Relaxed structures from a DFT study of Cd on Ta's site in SrBi2Ta2O9 (Cmc21)

They can include metastable forms and reference structures, such as a clean host or a free molecule. Learned potentials proposed many of the starting structures, and made any amorphous part.

A periodic cell (Bi16CdO72Sr8Ta15, charge -3), relaxed in r2SCAN with forces of up to 0.23 eV/Å left:
112
Lattice="0 0 -11.1166 0 11.1055 -5.5583 12.5713 -2.7764 0" pbc="T T T"
O 10.312 8.46 -15.588
O 1.696 8.415 -15.376
O 6.286 8.421 -15.118
O 12.524 3.916 -14.098
O 8.614 4.613 -14.06
O 3.945 7.339 -14.077
Ta 10.458 4.186 -14
Ta 2.104 6.938 -14.017
Sr 0.066 9.736 -13.944
Bi 5.062 3.974 -13.515
Bi 7.558 6.76 -13.532
Bi 5.013 9.532 -13.512
O 10.382 2.659 -12.804
O 2.106 5.396 -12.847
O 10.324 8.199 -12.775
O 1.726 2.665 -12.589
O 10.867 5.48 -12.59
O 1.672 8.144 -12.544
O 6.338 2.702 -12.333
O 6.282 5.465 -12.338
O 6.298 8.229 -12.331
O 8.63 0.969 -11.364
O 12.518 1.688 -11.382
O 3.982 3.818 -11.293
O 8.609 6.564 -11.323
O 12.524 7.187 -11.298
O 3.98 9.276 -11.274
Ta 2.131 9.704 -11.261
Ta 10.492 1.384 -11.224
Ta 2.126 4.164 -11.231
Sr 12.555 4.169 -11.172
Ta 10.468 6.938 -11.223
Sr 0.077 1.399 -11.089
Bi 7.594 4.361 -10.775
Bi 7.58 -1.213 -10.726
Bi 5.045 7.114 -10.738
Bi 5.003 1.584 -10.585
O 2.189 0.118 -10.207
O 2.118 5.727 -10.054
O 10.39 2.893 -10.012
O 10.442 8.443 -9.998
O 1.608 3 -9.875
O 10.849 0.102 -9.816
O 10.84 5.619 -9.816
O 1.63 8.397 -9.798
O 6.292 0.074 -9.563
O 6.422 2.911 -9.58
O 6.32 5.666 -9.574
O 6.311 8.426 -9.545
O 8.581 -0.952 -8.574
O 12.384 -1.706 -8.549
O 4.38 1.824 -8.48
O 12.52 3.86 -8.546
O 8.619 4.567 -8.527
Ta 2.089 6.966 -8.472
O 3.939 7.324 -8.546
Ta 10.479 -1.394 -8.423
Cd 2.261 1.428 -8.42
Sr 0.014 4.128 -8.374
Ta 10.468 4.168 -8.432
Sr 12.565 6.95 -8.418
Bi 7.571 1.164 -7.96
Bi 5.053 3.887 -7.993
Bi 7.571 6.746 -7.972
Bi 5.046 9.548 -7.963
O 2.123 -0.378 -7.245
O 10.385 2.636 -7.229
O 2.093 5.469 -7.214
O 10.443 8.19 -7.249
O 1.626 8.231 -7.071
O 10.835 -0.081 -7.016
O 10.877 5.455 -7.037
O 1.53 2.821 -6.912
O 6.276 -0.104 -6.761
O 6.301 8.208 -6.786
O 6.396 2.731 -6.714
O 6.301 5.478 -6.747
O 8.606 0.971 -5.753
O 3.965 3.787 -5.774
O 8.634 6.538 -5.795
O 3.961 9.264 -5.828
O 12.484 1.713 -5.664
Ta 2.113 4.135 -5.694
Ta 10.477 6.954 -5.658
O 12.543 7.207 -5.75
Ta 2.12 9.712 -5.692
Sr 0.031 1.38 -5.649
Ta 10.467 1.397 -5.647
Sr 0.014 6.955 -5.616
Bi 7.56 -1.202 -5.174
Bi 5.071 1.569 -5.219
Bi 7.548 4.345 -5.215
Bi 5.057 7.102 -5.232
O 2.12 0.133 -4.487
O 10.334 2.921 -4.442
O 2.08 5.701 -4.45
O 10.866 5.648 -4.258
O 10.859 0.08 -4.249
O 1.709 2.885 -4.219
O 6.28 0.1 -4.005
O 6.309 2.878 -3.992
O 6.276 5.643 -3.989
O 8.635 -1.013 -2.993
O 0 1.138 -2.997
O 3.964 1.747 -3.014
Ta 10.488 -1.375 -2.879
Ta 2.114 1.389 -2.907
Sr 0.023 4.175 -2.856
Bi 7.554 1.214 -2.371
O 2.122 -0.187 -1.772
O 10.893 -0.102 -1.471
O 6.302 -0.132 -1.235

A periodic cell (Bi16CdO72Sr8Ta15, charge -1), relaxed in r2SCAN with forces of up to 0.30 eV/Å left:
112
Lattice="0 0 -11.1166 0 11.1055 -5.5583 12.5713 -2.7764 0" pbc="T T T"
O 10.316 8.467 -15.602
O 1.689 8.417 -15.386
O 6.248 8.428 -15.065
O 12.519 3.904 -14.122
O 8.614 4.6 -14.063
O 3.945 7.33 -14.091
Ta 10.487 4.172 -13.993
Ta 2.089 6.936 -14.029
Sr 0.061 9.728 -13.952
Bi 5.055 3.989 -13.457
Bi 7.536 6.797 -13.464
Bi 4.988 9.529 -13.471
O 10.371 2.646 -12.818
O 2.09 5.41 -12.846
O 10.319 8.177 -12.789
O 1.729 2.678 -12.614
O 10.856 5.473 -12.589
O 1.665 8.166 -12.573
O 6.348 2.702 -12.268
O 6.286 5.463 -12.28
O 6.266 8.226 -12.289
O 8.62 0.961 -11.35
O 12.509 1.692 -11.387
O 3.975 3.794 -11.356
O 8.598 6.568 -11.255
O 12.553 7.218 -11.339
Ta 2.113 9.719 -11.269
Ta 10.491 1.385 -11.22
Ta 2.112 4.166 -11.233
Sr 12.557 4.17 -11.185
Ta 10.471 6.945 -11.22
O 3.96 9.201 -11.213
Sr 0.067 1.408 -11.12
Bi 7.524 -1.225 -10.669
Bi 5.059 1.655 -10.657
Bi 7.628 4.363 -10.738
Bi 4.941 7.145 -10.699
O 2.267 0.129 -10.203
O 2.139 5.726 -10.06
O 10.362 2.908 -10.029
O 10.461 8.456 -10.01
O 1.564 2.994 -9.905
O 10.83 0.1 -9.81
O 10.859 5.637 -9.823
O 1.609 8.401 -9.815
O 6.232 0.088 -9.48
O 6.538 2.839 -9.507
O 6.312 8.336 -9.517
O 6.136 5.467 -9.423
O 4.165 2.434 -8.638
O 12.502 3.871 -8.585
O 8.62 4.604 -8.554
O 12.395 -1.723 -8.545
O 8.564 -1.017 -8.536
Ta 2.049 6.99 -8.484
O 3.916 7.327 -8.533
Ta 10.493 -1.407 -8.427
Cd 2.212 1.444 -8.441
Sr 12.569 1.36 -8.386
Ta 10.477 4.177 -8.439
Sr 12.569 6.984 -8.427
Bi 7.678 1.059 -7.927
Bi 5.387 3.911 -7.916
Bi 7.595 6.791 -7.929
Bi 5.011 9.495 -7.904
O 2.277 -0.361 -7.258
O 10.474 8.187 -7.265
O 10.39 2.641 -7.233
O 1.977 5.511 -7.222
O 1.605 8.26 -7.089
O 10.831 -0.081 -7.026
O 10.884 5.46 -7.042
O 1.517 2.827 -6.922
O 6.314 5.422 -6.756
O 6.268 -0.113 -6.718
O 6.485 2.638 -6.676
O 6.305 8.176 -6.738
O 4.02 3.951 -6.109
Ta 2.133 4.159 -5.761
O 8.622 6.553 -5.84
O 3.945 9.209 -5.83
O 8.623 0.917 -5.731
Ta 10.485 6.957 -5.664
O 12.553 7.221 -5.729
Ta 2.106 9.723 -5.689
Sr 0.033 1.413 -5.631
Ta 10.471 1.395 -5.646
O 12.505 1.689 -5.633
Sr 0.02 6.945 -5.636
Bi 7.554 -1.272 -5.152
Bi 5.127 1.494 -5.111
Bi 4.988 7.11 -5.129
Bi 7.649 4.324 -5.024
O 2.138 0.137 -4.491
O 10.309 2.936 -4.463
O 2.123 5.702 -4.468
O 1.865 2.911 -4.255
O 10.846 5.653 -4.267
O 10.85 0.09 -4.239
O 6.28 0.039 -3.974
O 6.298 5.657 -3.959
O 6.344 2.861 -3.94
O 8.625 -1.041 -2.967
O 0.027 1.184 -3.02
O 4.014 1.715 -2.958
Ta 10.495 -1.365 -2.879
Ta 2.147 1.397 -2.908
Sr 0.055 4.144 -2.878
Bi 7.574 1.155 -2.309
O 2.13 -0.172 -1.766
O 10.884 -0.101 -1.47
O 6.246 -0.118 -1.17

A periodic cell (Bi16CdO72Sr8Ta15, charge +1), relaxed in r2SCAN with forces of up to 0.24 eV/Å left:
112
Lattice="0 0 -11.1166 0 11.1055 -5.5583 12.5713 -2.7764 0" pbc="T T T"
O 10.291 8.428 -15.577
O 6.293 8.45 -15.108
O 8.621 4.636 -14.172
O 12.515 3.953 -14.077
Ta 2.099 6.963 -14.074
O 3.958 7.308 -14.146
Sr 0.006 9.704 -14.086
Ta 10.483 4.183 -14.041
Bi 5.087 4.137 -13.553
Bi 7.559 6.838 -13.559
Bi 4.963 9.552 -13.479
O 10.38 2.702 -12.802
O 10.285 8.236 -12.757
O 1.723 8.431 -12.749
O 10.854 5.52 -12.636
O 2.033 5.674 -12.617
O 6.296 2.688 -12.385
O 6.332 5.487 -12.364
O 6.285 8.248 -12.328
O 0.084 10.064 -11.475
O 8.589 1.031 -11.396
O 12.52 1.613 -11.383
O 4.032 3.929 -11.412
Ta 10.476 1.387 -11.26
Sr 0.021 1.46 -11.254
Sr 12.565 4.097 -11.297
Ta 2.181 4.19 -11.274
Ta 10.457 6.927 -11.259
O 3.908 9.191 -11.303
O 8.627 6.526 -11.21
Ta 2.037 9.585 -11.143
Bi 5.12 1.54 -10.958
Bi 4.983 7.151 -10.757
Bi 7.561 -1.185 -10.697
Bi 7.586 4.374 -10.718
O 1.712 2.842 -10.054
O 10.469 2.89 -10.023
O 10.55 8.412 -9.992
O 10.815 0.067 -9.876
O 10.989 5.616 -9.883
O 1.59 8.241 -9.904
O 2.117 5.552 -9.847
O 2.328 -0.324 -9.7
O 6.235 0.161 -9.612
O 6.226 2.886 -9.564
O 6.295 8.429 -9.582
O 6.24 5.607 -9.503
O 8.554 -0.924 -8.619
O 8.66 4.589 -8.628
O 3.925 7.387 -8.601
O 12.388 -1.707 -8.549
Ta 10.465 -1.395 -8.468
Cd 2.131 1.419 -8.53
Sr 0.018 4.117 -8.517
Ta 10.509 4.187 -8.485
O 0.016 6.617 -8.459
Ta 2.079 6.918 -8.395
Sr 12.55 6.992 -8.424
Bi 5.125 4.141 -8.059
Bi 7.576 1.169 -8.004
Bi 7.572 6.835 -7.987
Bi 4.969 9.498 -7.993
O 10.426 8.233 -7.25
O 10.417 2.695 -7.233
O 1.651 8.37 -7.166
O 10.826 -0.047 -7.089
O 1.649 2.948 -7.1
O 10.886 5.507 -7.097
O 2.257 5.62 -6.983
O 6.297 -0.114 -6.828
O 6.173 2.601 -6.825
O 6.307 5.445 -6.822
O 6.3 8.24 -6.813
O 3.852 0.675 -6.735
O 2.478 0.289 -6.609
O 3.962 9.239 -5.881
O 8.606 0.999 -5.812
O 8.611 6.527 -5.833
Sr 12.565 -1.346 -5.746
Ta 10.461 1.398 -5.711
O 12.535 1.659 -5.71
Ta 2.102 4.085 -5.682
Sr 12.552 4.141 -5.702
Ta 10.479 6.966 -5.705
O 12.56 7.262 -5.713
Ta 2.126 9.72 -5.658
O 3.972 3.619 -5.582
Bi 7.517 -1.196 -5.264
Bi 5.09 1.739 -5.156
Bi 7.673 4.429 -5.165
Bi 5.02 7.173 -5.201
O 1.631 2.701 -4.365
O 10.389 2.891 -4.448
O 1.657 8.22 -4.427
O 10.854 0.053 -4.312
O 10.856 5.627 -4.333
O 2.066 5.484 -4.235
O 2.015 -0.192 -4.116
O 6.213 0.165 -4.122
O 6.383 2.938 -3.982
O 6.326 5.701 -4.006
O 3.946 1.688 -3.306
O 8.583 -1.003 -3.018
Ta 10.435 -1.352 -2.934
O 0.018 1.185 -2.883
Ta 2.047 1.382 -2.921
Sr 0.015 4.183 -2.919
Bi 7.591 1.209 -2.418
O 1.839 2.862 -1.656
O 10.82 -0.058 -1.538
O 2.172 0.119 -1.4
O 6.199 -0.003 -1.243

A periodic cell (Bi16CdO72Sr8Ta15, charge +3), relaxed in r2SCAN with forces of up to 0.29 eV/Å left:
112
Lattice="0 0 -11.1166 0 11.1055 -5.5583 12.5713 -2.7764 0" pbc="T T T"
O 10.35 8.417 -15.534
O 1.632 8.426 -15.411
O 6.217 8.415 -15.067
O 12.529 3.959 -14.082
O 3.916 7.566 -14.1
Ta 10.44 4.176 -13.986
O 8.577 4.607 -14.016
Sr 12.485 6.915 -14.031
Ta 2.066 6.984 -14.026
Bi 5.021 3.927 -13.469
Bi 7.485 6.749 -13.51
Bi 5.055 9.525 -13.546
O 10.374 2.705 -12.748
O 1.714 2.774 -12.652
O 2.093 5.557 -12.745
O 10.341 8.241 -12.722
O 10.842 5.535 -12.595
O 1.669 8.336 -12.613
O 6.343 2.703 -12.264
O 6.184 8.213 -12.3
O 6.241 5.495 -12.215
O 3.822 9.787 -11.755
O 0.159 10.155 -11.489
O 12.499 1.676 -11.37
O 3.956 3.784 -11.351
O 8.577 0.965 -11.296
Ta 2.087 4.146 -11.25
Sr 12.547 -1.337 -11.21
Ta 10.453 1.384 -11.207
Sr 12.536 4.127 -11.24
O 8.556 6.617 -11.189
Ta 10.373 6.945 -11.233
Ta 2 9.661 -11.172
Bi 7.519 -1.218 -10.696
Bi 7.613 4.277 -10.734
Bi 5.025 6.91 -10.71
Bi 4.999 1.672 -10.647
O 1.556 2.928 -9.952
O 10.377 2.889 -9.979
O 2.132 5.687 -9.999
O 10.555 8.402 -9.954
O 2.797 -0.083 -9.948
O 10.941 5.652 -9.875
O 10.84 0.076 -9.825
O 1.742 8.436 -9.822
O 6.273 8.278 -9.562
O 6.516 2.808 -9.484
O 6.111 5.429 -9.451
O 6.093 -0.033 -9.439
O 3.104 -0.564 -8.6
O 4.118 2.43 -8.649
O 12.546 3.925 -8.624
O 8.649 4.626 -8.593
O 12.454 -1.746 -8.531
O 8.586 -1.015 -8.548
Ta 10.501 4.205 -8.46
Ta 2.067 6.871 -8.461
O 3.911 7.258 -8.471
Ta 10.507 -1.391 -8.431
Sr 12.555 1.372 -8.413
Cd 2.13 1.528 -8.388
Sr 12.493 7.021 -8.415
Bi 7.675 1.045 -7.914
Bi 5.357 3.863 -7.875
Bi 7.608 6.771 -7.924
Bi 5.019 9.434 -7.907
O 10.478 2.73 -7.174
O 10.51 8.245 -7.194
O 10.85 -0.026 -7.051
O 1.937 5.545 -7.134
O 10.909 5.53 -7.072
O 1.576 8.302 -7.134
O 1.498 2.83 -6.867
O 6.24 -0.166 -6.779
O 6.323 5.383 -6.768
O 6.459 2.593 -6.651
O 6.305 8.146 -6.723
O 3.986 3.96 -6.107
O 3.901 9.073 -5.892
O 8.609 0.946 -5.794
O 8.596 6.579 -5.841
Ta 2.055 9.578 -5.784
Ta 10.448 1.401 -5.653
Ta 2.112 4.156 -5.684
Ta 10.441 6.952 -5.665
O 0.034 10.039 -5.65
Sr 12.518 -1.294 -5.573
Sr 12.52 4.139 -5.641
O 12.522 1.674 -5.545
Bi 4.956 7.065 -5.179
Bi 7.518 -1.347 -5.145
Bi 5.085 1.444 -5.102
Bi 7.604 4.263 -5.011
O 2.153 0.14 -4.445
O 10.302 2.904 -4.397
O 2.191 5.728 -4.402
O 10.802 5.612 -4.295
O 10.787 0.074 -4.247
O 1.884 2.923 -4.205
O 6.262 0 -3.998
O 6.323 2.816 -3.924
O 6.272 5.632 -3.943
O 8.573 -1.143 -2.983
O 0.046 1.214 -2.968
Ta 10.441 -1.358 -2.883
Ta 2.129 1.428 -2.877
Sr 12.562 1.396 -2.87
O 4.009 1.733 -2.924
Bi 7.53 1.147 -2.306
O 10.81 -0.058 -1.497
O 2.137 0.002 -1.493
O 6.223 -0.145 -1.163

A periodic cell (Bi16CdO72Sr8Ta15, charge -2, atomic moments summing to 0.9 μB), relaxed in r2SCAN with forces of up to 0.16 eV/Å left:
112
Lattice="0 0 -11.1166 0 11.1055 -5.5583 12.5713 -2.7764 0" pbc="T T T"
O 10.353 8.458 -15.585
O 1.708 8.427 -15.372
O 6.283 8.425 -15.106
O 12.535 3.917 -14.102
O 8.619 4.596 -14.08
O 3.949 7.333 -14.079
Ta 10.467 4.179 -13.999
Ta 2.104 6.942 -14.013
Sr 0.051 9.713 -13.94
Bi 5.051 3.974 -13.519
Bi 7.556 6.752 -13.519
Bi 5.009 9.519 -13.496
O 2.11 5.391 -12.85
O 10.394 2.649 -12.807
O 10.336 8.191 -12.78
O 1.723 2.659 -12.592
O 10.872 5.47 -12.593
O 1.676 8.143 -12.541
O 6.32 2.682 -12.329
O 6.283 5.448 -12.327
O 6.303 8.224 -12.319
O 8.631 0.968 -11.357
O 12.53 1.675 -11.374
O 3.975 3.793 -11.305
O 8.617 6.512 -11.311
O 12.535 7.19 -11.308
O 3.983 9.264 -11.255
Ta 2.133 9.704 -11.257
Ta 10.49 1.379 -11.224
Ta 2.125 4.165 -11.237
Sr 12.559 4.163 -11.17
Ta 10.476 6.932 -11.222
Sr 0.067 1.395 -11.111
Bi 7.555 -1.216 -10.728
Bi 4.997 1.561 -10.687
Bi 7.568 4.361 -10.743
Bi 5.033 7.125 -10.735
O 2.237 0.145 -10.232
O 2.129 5.721 -10.055
O 10.401 2.889 -10.016
O 10.433 8.438 -10.002
O 1.62 2.991 -9.87
O 10.861 0.091 -9.814
O 10.856 5.619 -9.816
O 1.642 8.396 -9.799
O 6.267 0.087 -9.557
O 6.327 2.879 -9.545
O 6.295 5.651 -9.544
O 6.319 8.414 -9.54
O 8.594 -0.968 -8.562
O 12.426 -1.715 -8.53
O 4.288 1.809 -8.492
O 12.53 3.861 -8.545
O 8.62 4.555 -8.538
Ta 2.093 6.966 -8.471
O 3.946 7.321 -8.543
Ta 10.471 -1.391 -8.429
Cd 2.174 1.401 -8.44
Sr 0.019 4.134 -8.373
Ta 10.476 4.165 -8.436
Sr 12.569 6.949 -8.417
Bi 7.564 1.182 -7.954
Bi 5.041 3.987 -7.964
Bi 7.572 6.756 -7.961
Bi 5.035 9.533 -7.965
O 2.18 -0.405 -7.274
O 10.396 2.635 -7.234
O 2.107 5.46 -7.22
O 10.448 8.185 -7.248
O 1.635 8.227 -7.067
O 10.844 -0.088 -7.023
O 10.878 5.455 -7.037
O 1.571 2.805 -6.92
O 6.267 -0.095 -6.761
O 6.308 8.213 -6.775
O 6.339 2.713 -6.746
O 6.297 5.475 -6.747
O 8.604 0.983 -5.765
O 3.972 3.803 -5.762
O 8.635 6.539 -5.784
O 3.96 9.256 -5.833
Ta 10.463 1.391 -5.653
O 12.501 1.689 -5.687
Ta 2.118 4.145 -5.685
Ta 10.483 6.946 -5.66
O 12.557 7.203 -5.744
Ta 2.12 9.71 -5.695
Sr 0.023 1.388 -5.64
Sr 0.017 6.948 -5.618
Bi 7.558 -1.208 -5.176
Bi 5.058 1.558 -5.188
Bi 7.551 4.347 -5.195
Bi 5.045 7.111 -5.21
O 2.126 0.143 -4.505
O 2.081 5.706 -4.454
O 10.363 2.913 -4.448
O 10.853 0.077 -4.254
O 10.869 5.641 -4.261
O 1.713 2.887 -4.221
O 6.28 0.092 -3.999
O 6.312 2.874 -3.991
O 6.28 5.645 -3.981
O 8.631 -1.016 -2.985
O 0 1.136 -3.004
O 3.963 1.747 -3.002
Ta 10.485 -1.38 -2.879
Ta 2.11 1.388 -2.907
Sr 0.017 4.17 -2.856
Bi 7.557 1.204 -2.37
O 2.12 -0.193 -1.781
O 10.891 -0.107 -1.472
O 6.287 -0.127 -1.223

A periodic cell (Bi16CdO72Sr8Ta15, atomic moments summing to 0.9 μB), relaxed in r2SCAN with forces of up to 0.55 eV/Å left:
112
Lattice="0 0 -11.1166 0 11.1055 -5.5583 12.5713 -2.7764 0" pbc="T T T"
O 10.305 8.429 -15.572
O 6.31 8.43 -15.113
O 8.618 4.635 -14.17
O 3.95 7.302 -14.161
O 12.507 3.953 -14.067
Ta 2.095 6.968 -14.076
Sr 0.023 9.729 -14.075
Ta 10.478 4.189 -14.036
Bi 5.076 4.072 -13.582
Bi 7.55 6.806 -13.57
Bi 4.996 9.545 -13.48
O 10.362 2.713 -12.79
O 10.306 8.236 -12.753
O 1.718 8.416 -12.729
O 10.857 5.528 -12.632
O 2.033 5.676 -12.621
O 6.316 2.683 -12.381
O 6.322 5.467 -12.36
O 6.291 8.224 -12.326
O 8.592 1.018 -11.354
O 12.502 1.658 -11.385
O 3.996 3.879 -11.428
O 0.088 10.061 -11.433
Sr 0.006 1.447 -11.255
Ta 10.469 1.393 -11.254
Sr 12.555 4.114 -11.291
Ta 2.155 4.204 -11.289
Ta 10.454 6.93 -11.255
O 3.917 9.213 -11.307
O 8.628 6.526 -11.214
Ta 2.049 9.578 -11.132
Bi 5.128 1.527 -10.971
Bi 5.01 7.126 -10.763
Bi 7.583 -1.177 -10.682
Bi 7.575 4.355 -10.733
O 1.63 2.885 -10.061
O 10.452 2.896 -10.012
O 10.535 8.412 -9.989
O 10.826 0.073 -9.869
O 2.118 5.564 -9.854
O 10.983 5.622 -9.874
O 1.582 8.253 -9.883
O 2.286 -0.292 -9.736
O 6.227 0.141 -9.588
O 6.234 2.872 -9.59
O 6.31 8.401 -9.58
O 6.247 5.6 -9.514
O 8.561 -0.942 -8.613
Cd 2.159 1.49 -8.599
O 8.655 4.594 -8.619
O 3.924 7.381 -8.593
O 12.392 -1.691 -8.541
Ta 10.471 -1.391 -8.465
Sr 0.012 4.125 -8.494
Ta 10.505 4.192 -8.482
O 0.001 6.617 -8.465
Ta 2.082 6.92 -8.4
Sr 12.557 7.004 -8.424
Bi 7.569 1.19 -7.983
Bi 5.151 4.124 -8.027
Bi 7.584 6.827 -7.993
Bi 5.011 9.51 -8.004
O 10.395 2.703 -7.223
O 10.447 8.236 -7.238
O 1.639 8.366 -7.164
O 10.819 -0.045 -7.082
O 1.666 2.946 -7.081
O 10.891 5.51 -7.093
O 3.688 0.602 -7.018
O 2.211 5.634 -6.984
O 6.294 -0.115 -6.799
O 2.352 0.183 -6.767
O 6.246 2.659 -6.84
O 6.306 5.474 -6.819
O 6.321 8.25 -6.817
O 3.96 9.25 -5.878
O 8.599 0.996 -5.793
O 8.617 6.534 -5.836
Sr 0.019 1.443 -5.746
Ta 10.467 1.402 -5.706
O 12.508 1.658 -5.712
Ta 2.148 4.102 -5.681
Sr 12.554 4.14 -5.702
Ta 10.477 6.96 -5.698
O 12.556 7.252 -5.712
Ta 2.121 9.718 -5.668
O 4 3.763 -5.626
Bi 7.558 -1.204 -5.229
Bi 5.076 1.651 -5.17
Bi 7.64 4.392 -5.17
Bi 5.035 7.169 -5.219
O 1.681 2.713 -4.36
O 10.382 2.894 -4.437
O 1.65 8.23 -4.417
O 10.848 0.057 -4.307
O 10.864 5.63 -4.321
O 2.099 -0.13 -4.171
O 2.034 5.495 -4.233
O 6.289 0.093 -4.02
O 6.394 2.903 -3.975
O 6.313 5.684 -4.016
O 3.965 1.773 -3.063
O 8.61 -1.025 -3.007
Ta 10.474 -1.356 -2.928
O 0.01 1.182 -2.914
Ta 2.098 1.411 -2.9
Sr 0.006 4.188 -2.931
Bi 7.605 1.192 -2.448
O 1.751 2.866 -1.637
O 10.828 -0.048 -1.531
O 2.134 0.097 -1.427
O 6.218 -0.004 -1.221

A periodic cell (Bi16CdO72Sr8Ta15, charge +2, atomic moments summing to 0.9 μB), relaxed in r2SCAN with forces of up to 0.18 eV/Å left:
112
Lattice="0 0 -11.1166 0 11.1055 -5.5583 12.5713 -2.7764 0" pbc="T T T"
O 10.294 8.412 -15.556
O 6.298 8.443 -15.109
O 8.633 4.608 -14.181
O 12.536 3.96 -14.074
Sr 12.568 6.93 -14.086
Ta 2.1 6.98 -14.058
O 3.96 7.308 -14.136
Ta 10.494 4.188 -14.038
Bi 5.093 4.136 -13.553
Bi 7.559 6.835 -13.562
Bi 4.963 9.543 -13.486
O 10.418 2.716 -12.776
O 10.276 8.252 -12.732
O 1.728 8.437 -12.749
O 10.857 5.53 -12.642
O 2.044 5.668 -12.61
O 6.291 2.685 -12.387
O 6.334 5.482 -12.366
O 6.289 8.242 -12.327
O 0.09 10.065 -11.481
O 8.579 1.048 -11.39
O 12.541 1.593 -11.361
O 4.029 3.932 -11.386
Ta 10.456 1.382 -11.258
Sr 0.003 1.454 -11.259
Sr 12.56 4.097 -11.292
Ta 2.185 4.201 -11.271
Ta 10.451 6.924 -11.255
O 3.908 9.204 -11.313
O 8.624 6.524 -11.208
Ta 2.037 9.591 -11.137
Bi 5.112 1.529 -10.959
Bi 4.979 7.149 -10.76
Bi 7.556 -1.198 -10.7
Bi 7.583 4.368 -10.723
O 1.685 2.839 -10.027
O 10.486 2.872 -9.998
O 10.557 8.4 -9.971
O 10.803 0.056 -9.885
O 10.989 5.609 -9.884
O 1.6 8.25 -9.908
O 2.116 5.552 -9.84
O 2.323 -0.265 -9.707
O 6.233 0.154 -9.615
O 6.233 2.875 -9.564
O 6.291 8.428 -9.581
O 6.24 5.607 -9.51
O 8.549 -0.929 -8.619
O 8.659 4.586 -8.625
O 3.924 7.391 -8.602
O 12.375 -1.708 -8.531
Ta 10.455 -1.401 -8.465
Cd 2.076 1.449 -8.509
Sr 12.541 1.372 -8.541
Ta 10.504 4.196 -8.481
O 0.026 6.638 -8.449
Ta 2.082 6.917 -8.39
Sr 12.55 6.995 -8.424
Bi 5.128 4.143 -8.076
Bi 7.557 1.17 -8.03
Bi 7.56 6.834 -7.991
Bi 4.961 9.501 -7.988
O 10.428 2.712 -7.207
O 10.441 8.254 -7.226
O 1.665 8.377 -7.156
O 10.811 -0.029 -7.09
O 1.544 2.951 -7.085
O 10.888 5.521 -7.1
O 2.273 5.611 -6.985
O 6.302 -0.117 -6.825
O 3.889 0.671 -6.759
O 6.177 2.599 -6.827
O 6.3 5.443 -6.824
O 6.296 8.242 -6.812
O 2.52 0.323 -6.671
O 3.961 9.253 -5.865
O 8.58 1.026 -5.784
O 8.609 6.532 -5.829
Sr 12.535 -1.353 -5.721
Ta 10.415 1.386 -5.716
Ta 2.116 4.109 -5.654
Sr 12.556 4.159 -5.707
O -0.001 4.422 -5.74
Ta 10.472 6.963 -5.703
Ta 2.122 9.733 -5.658
O -0.001 10.034 -5.707
O 3.953 3.573 -5.639
Bi 7.508 -1.217 -5.265
Bi 5.112 1.72 -5.161
Bi 7.669 4.435 -5.178
Bi 5.022 7.176 -5.206
O 1.63 2.72 -4.36
O 10.457 2.862 -4.431
O 1.675 8.239 -4.414
O 10.855 0.05 -4.32
O 10.861 5.616 -4.338
O 2.017 -0.159 -4.158
O 2.078 5.489 -4.238
O 6.215 0.156 -4.117
O 6.376 2.944 -3.988
O 6.322 5.693 -4.006
O 3.947 1.689 -3.333
O 8.581 -1.009 -3.015
Ta 10.429 -1.349 -2.932
O 0.029 1.194 -2.879
Ta 2.048 1.394 -2.92
Sr 0.005 4.183 -2.905
Bi 7.582 1.212 -2.424
O 1.857 2.861 -1.644
O 10.818 -0.043 -1.544
O 2.179 0.109 -1.424
O 6.201 -0.003 -1.242
